DFT results

Compound  Space group  System  Functional  Remark  Volume per atom [A^3/atom]  measured
Cs2NaZnF6  Fm-3m  -1% biaxial strain in the (111) plane  PET-OMAD-S (machine-learned potential)  -  16.0  -
zinc telluride (ZnTe)  P6$_{3}$mc  -  AM05  -  28.2  ZnTe (F-43m): volume 28.22 Å³/atom (diffraction)
C$_{16}$H$_{8}$F$_{6}$O$_{6}$S$_{2}$  P$\bar{1}$  under 0.5 GPa pressure  r2SCAN+D3(BJ)  -  10.7  C16H8F6O6S2 (P-1) at ambient pressure: volume 11.34 Å³/atom (100 K, diffraction)
NaCl-type mercuric selenide  -  -  PBEsol+D3(BJ)  -  22.0  HgSe (F-43m): volume 27.98 Å³/atom (diffraction)
SnGe$_{4}$Se$_{3}$Te$_{2}$  I4mm  (110) biaxial strain, ε = -1%  PBEsol  -  24.3  -
Bi$_{5}$CN$_{4}$  I4/m  -  PBEsol  -  16.8  -
Sn2BiScSe2S3  Cm  +1.2% biaxial strain in the (001) plane  PET-OMat-S (machine-learned potential)  -  27.9  -
Mn$_{2}$RuAuSb$_{2}$  P$\bar{4}$m2  -  rMS-RPBEl  -  20.1  -
MnRu$_{3}$  Pmmn  (001) biaxial strain, ε = +1.2%  PET-OMat-S (machine-learned potential)  -  13.4  -
Cs$_{3}$Rb$_{2}$AuSbAs  R3m  -  r²SCAN  -  40.9  -
V5Co  Cmmm  +0.75% biaxial strain in the (001) plane  PBEsol  -  12.4  -
C$_{18}$H$_{12}$  C2/c  -  r2SCAN+D3(BJ)  -  9.2  volume 9.49 Å³/atom (125 K, diffraction)
antiperovskite Ca3SnO  Pm-3m  -1.5% uniaxial strain along [111]  r²SCAN  -  22.3  unstrained Ca3SnO (Pm-3m): volume 22.59 Å³/atom (diffraction)
Ca$_{2}$WInO$_{6}$  Fm$\bar{3}$m  under 8 GPa pressure  MACE-MPA-0 (machine-learned potential)  -  13.0  -
Rh$_{8}$Cu  I4/mmm  -  r2SCAN+rVV10  -  13.4  -
rock-salt nickel monoxide  -  (001) biaxial strain, ε = +0.8%  SevenNet-0 (machine-learned potential)  not the ground state  9.5  unstrained NiO (Fm-3m): volume 9.08 Å³/atom (diffraction)
VMo$_{2}$Mn$_{6}$Si$_{3}$  C2/m  -  PBEsol  -  11.5  -
ZrTaV4  Cm  -  PBEsol  -  15.2  -
Co$_{2}$Ni$_{3}$Cu$_{2}$Al$_{7}$  Amm2  (010) biaxial strain, ε = -2%  MACE-MPA-0 (machine-learned potential)  -  11.8  -
C6H5ClN2O2  Pc  -  PET-MAD-S 1.6+D3(BJ) (machine-learned potential)  -  10.7  volume 11.31 Å³/atom (293 K, diffraction)
UAsSe  P4/nmm  -  PBEsol  -  20.9  volume 22.11 Å³/atom (diffraction)
HfFeRhAl  F-43m  -  PBEsol  -  14.1  -
IrCoZn$_{6}$  Pmm2  -  optPBE-vdW  -  13.9  -
C4H8CuN2O4  P21/c  at 2 GPa  rVV10  -  7.8  C4H8CuN2O4 (P21/c) at ambient pressure: volume 8.43 Å³/atom (298 K, diffraction)